Simulation summary

Formula  Space group  System  observed  Functional  Remark  Result
GeHf3O8  I-42m  -  -  PET-OMAD-S (machine-learned potential)  -  average volume per atom 10.6 Å3/atom
Bi2Sb2SeTe5  C2/m  -  -  HSEsol  -  calculated VBM–CBM gap 0.42 eV
ordered ZnS0.25Se0.75  P-43m  at 6 GPa  -  r2SCAN  -  unit cell dimension a 5.458 angstrom; mass per unit volume 5.418 g/cm³; average distance from each atom to its closest neighbor 2.331 angstrom; min. S–1NN distance 2.297 angstrom; first-shell S bond distance (max.) 2.297 angstrom; ΔV/V0 -7.207 %
AlBGa2N4  P-42m  -  -  PBEsol+D3  without LO-TO splitting  ω_max(Γ) 765 1/cm
chalcopyrite zinc tin nitride  -  -  -  PBEsol+SOC  -  average volume per atom 13.4 Å3/atom
intermetallic Sc8Zr2LiZn  I4/mmm  -  -  MACE-MPA-0 (machine-learned potential)  without LO-TO splitting  ω_max(Γ) 344 1/cm
intermetallic BaLa2Au  P4mm  -  -  WC  -  average volume per atom 33.5 Å3/atom
RbSbTe2  R3m  -  -  PBEsol+D3  doubtful: it includes the strain energy of another functional's geometry  E_f -0.49 eV/atom
orthorhombic vanadium pentoxide  Pmmn  -  density 3.352 g/cm³ (orthorhombic, 298 K), a = 11.512, b = 4.371, c = 3.564 Å (alpha, orthorhombic layered, Pmnm setting, X-ray diffraction, on the paper's own axes)  r2SCAN  -  mass per unit volume 3.386 g/cm³; average distance from each atom to its closest neighbor 1.687 angstrom; unit cell dimension a 3.541 angstrom; b 11.52 angstrom; average V-site bond length (6 nearest neighbors) 1.986 angstrom
indium oxide  P6_3/mmc  -  In2O3 (R-3c): volume 12.61 Å³/atom (diffraction)  MS-PBEl  -  average volume per atom 13.8 Å3/atom
intermetallic AuCu5In2  I4/mmm  -  -  r2SCAN  -  electronic DOS in a window of about ±0.2 eV centered on the Fermi energy 0.272 states/eV per atom
lanthanum silver oxide (La2Ag2O5)  C2/m  at 2 GPa  -  HSE06  -  electronic DOS in a window of about ±0.2 eV centered on the Fermi energy 0.188 states/eV per atom
GePtTe  Pmn2_1  -  -  HSE06  -  E_f -0.55 eV/atom
PtIr2Cu3  P-6m2  +0.75% biaxial strain in the (0001) plane  -  r2SCAN  -  unit cell dimension a 2.694 angstrom; lattice constant c 12.84 angstrom; mass per unit volume 15.84 g/cm³; average distance from each atom to its closest neighbor 2.638 angstrom; min. Pt–1NN distance 2.672 angstrom; first-shell Pt bond distance (max.) 2.694 angstrom
intermetallic Zr2Pt3In2  R-3m  -  -  r2SCAN  -  average volume per atom 20.1 Å3/atom
Hf4TiS6Se4  P3m1  +1% uniaxial strain along [1-100]  -  rVV10  -  average volume per atom 23.5 Å3/atom